Calculated properties

compound  symmetry  case  functional  remark  result  measured
VRh3  Pm-3m  -1.5% uniaxial strain along [111]  HSE12  without LO-TO splitting  highest phonon wavenumber at q = 0 (without LO–TO splitting) 266 1/cm  -
MgPtPd2  P4/mmm  -  PBEsol+DMFT  -  largest screened d-shell local moment in the paramagnetic phase 0.043 μ_B; maximum short-time (τ = 0) d-shell moment 0.615 μ_B; quasiparticle mass enhancement 1.037  -
LaNi3Cu2  P6/mmm  -  DFT (r2SCAN)  -  density of states N(E) averaged over approximately E<sub>F</sub> ± 0.2 eV 0.550 states/eV per atom; unscreened plasma energy averaged over polarisation directions 3.765 eV; ω<sub>p</sub> (basal plane) 3.166 eV; Drude plasma energy ħω_p along the c axis 4.742 eV; product of resistivity and electron mean free path, averaged over directions 13.90 10⁻¹⁶ Ω m²; ρλ perpendicular to the c-axis 16.81 10⁻¹⁶ Ω m²  -
BiSb<sub>3</sub>P<sub>4</sub>O<sub>4</sub>  P1, no. 1  -  rVV10  -  directional harmonic mean hole mass ⟨1/m<sub>h</sub>*⟩⁻¹ 0.247 m_e; VRH shear modulus G 18.85 GPa; Young's modulus E in the Hill approximation 47.41 GPa; Hill-averaged Poisson ratio 0.258; longitudinal wave velocity of the polycrystalline aggregate 3.430 km/s  -
KInO2  R-3m  -  r2SCAN+D4  -  formation enthalpy -1.85 eV per atom  -
Pb<sub>4</sub>SnSTe<sub>4</sub>  R3m, no. 160  -  DFT (r2SCAN)  -  calculated minimum direct band gap 0.825 eV  -
NiAu2Zn  P4/mmm  -  hybrid DFT (HSE06)  -  C<sub>13</sub> 129.9 GPa; C<sub>33</sub> 182.2 GPa; C<sub>44</sub> 75.84 GPa; Hill-averaged Poisson ratio 0.350; longitudinal wave velocity of the polycrystalline aggregate 3.867 km/s; transverse sound velocity v<sub>t</sub> of the polycrystalline aggregate 1.856 km/s  -
Ca2HgNSb  P4/mmm  -  PET-MAD-S 1.6 (machine-learned potential)  -  C<sub>44</sub> 39.97 GPa; Hill-averaged Poisson ratio 0.253; longitudinal wave velocity of the polycrystalline aggregate 4.231 km/s; transverse sound velocity v<sub>t</sub> of the polycrystalline aggregate 2.434 km/s; Debye temperature Θ<sub>D</sub> from the average sound velocity 288.2 K  -
ordered Ti<sub>0.5</sub>Zr<sub>0.5</sub>SnAs  P4mm, no. 99  in the unit cell of TiZrSn<sub>2</sub>Sb<sub>2</sub>  PET-MAD-S 1.6 (machine-learned potential)  -  wavenumber of the lowest-lying optical phonon at the Brillouin zone centre (negative if imaginary) -32.32 1/cm  -
CoBi<sub>2</sub>O<sub>6</sub>  P-31m, no. 162  under uniaxial strain of +2.4% in the [0001] direction, other dimensions fixed  DFT-PBEsol  -  calculated electronic band gap 0.00 eV  -
YLa  P-3m1, no. 164  -  hybrid DFT (HSE06)  -  mean atomic volume 36.5 Å³ per atom  -
barium yttrium tantalate  C2/m, no. 12  in the unit cell of Ba<sub>2</sub>LaTaO<sub>6</sub>  HSE06+BSE  -  E<sub>B</sub> of the lowest-lying direct exciton 0.773 eV; refractive index at 589 nm including excitonic effects 2.134  -
VCoSi  F-43m, no. 216  -  RPA@r2SCAN  -  formation enthalpy -0.46 eV per atom  -
AgPO3  C2/m  -  optB88-vdW  -  m<sub>e</sub>* 0.37 m_e  -
rubidium hexafluoroiridate(V)  R-3m, no. 166  -  WC  -  largest atomic spin magnetic moment 1.243 μ_B  -
Li<sub>2</sub>TlAsI<sub>6</sub>  R-3, no. 148  under uniaxial strain of +1% in the [0001] direction  DFT (r2SCAN)  -  strain energy 0.143 meV/atom; stress along the uniaxial loading direction (positive for tension) 0.120 GPa  -
Ga<sub>2</sub>AlP<sub>2</sub>Sb  Cm, no. 8  in the unit cell of Ga<sub>2</sub>AlP<sub>2</sub>As  DFT (r2SCAN)  -  calculated electronic band gap 0.95 eV  -
Rb<sub>5</sub>NaO<sub>2</sub>Te  P4/mmm, no. 123  -  SevenNet-l3i5 (machine-learned potential)  -  bulk modulus K 16 GPa  -
HgMnSSe  Cm, no. 8  -  TASK  not the ground state  largest atomic spin magnetic moment 4.560 μ_B  -
InAl5As3P3  P3m1  -3% biaxial strain in the (0001) plane  r2SCAN+D3(BJ)  -  strain energy 23.68 meV/atom; average in-plane stress (tensile positive) -5.854 GPa  -
ordered Zr<sub>0.5</sub>Ti<sub>0.5</sub>VO<sub>4</sub>  P1, no. 1  -  DFT (LDA)  doubtful: it includes the strain energy of another functional's geometry  formation enthalpy -3.12 eV per atom  -
Ti<sub>4</sub>Ni<sub>3</sub>PtGe<sub>4</sub>  P-43m, no. 215  -  DFT (LDA)  doubtful: it includes the strain energy of another functional's geometry  formation enthalpy -0.79 eV per atom  -
orthorhombic magnesium silicon nitride  Pna2<sub>1</sub>, no. 33  +2.25% biaxial strain in (100), no Poisson relaxation  MS-PBEl  -  calculated electronic band gap 4.06 eV  unstrained MgSiN2 (wurtzite-type superstructure, orthorhombic, Pna21): band gap 5.6 eV (powder, X-ray absorption and emission spectroscopy)
AuPd<sub>4</sub>  I4/mmm, no. 139  -  hybrid DFT (HSE06)  -  formation enthalpy -0.03 eV per atom  -
Ga4Se5S  Cm  -  r2SCAN+D3(BJ)  -  average distance between S and its 3 nearest neighbours 2.474 angstrom; average distance between Se and its 3 nearest neighbours 2.494 angstrom  -
Cs<sub>2</sub>PdF<sub>3</sub>Cl  Amm2, no. 38  -  DFT (r2SCAN)  -  wavenumber of the lowest-lying optical phonon at the Brillouin zone centre (negative if imaginary) 54.37 1/cm  -
ordered ZnSe<sub>0.5</sub>Te<sub>0.5</sub>  P3m1, no. 156  external pressure of 0.5 GPa  DFT-PBEsol  -  mean atomic volume 24.9 Å³ per atom  -
InAl<sub>5</sub>AsSb<sub>5</sub>  P3m1, no. 156  -  PET-MAD-S 1.6 (machine-learned potential)  without LO-TO splitting  highest phonon wavenumber at q = 0 (without LO–TO splitting) 353 1/cm  -
Cd<sub>3</sub>Sn<sub>3</sub>Bi<sub>2</sub>AsSb<sub>3</sub>  Cm, no. 8  -  r2SCAN+SOC  doubtful: it includes the strain energy of another functional's geometry  ΔE<sub>mix</sub> vs. R3m CdSnAsSb and R3m CdSnBiSb 1.216 meV/atom  -
YScCu2O2Se2  P4mm  -  DFT-PBEsol  doubtful  average high-frequency dielectric constant 9.142; isotropically averaged refractive index n(λ → ∞) 3.024  -
AgSc<sub>2</sub>In  Pmmm, no. 47  -  DFT-PBEsol  -  ρλ perpendicular to the c-axis 15.68 10⁻¹⁶ Ω m²; ρλ figure of merit for c-axis transport 13.20 10⁻¹⁶ Ω m²  -
AgCu<sub>2</sub>AsTe<sub>4</sub>  I-42m, no. 121  +1.6% biaxial strain in (001), no Poisson relaxation  DFT (r2SCAN)  without LO-TO splitting  highest phonon wavenumber at q = 0 (without LO–TO splitting) 187 1/cm  -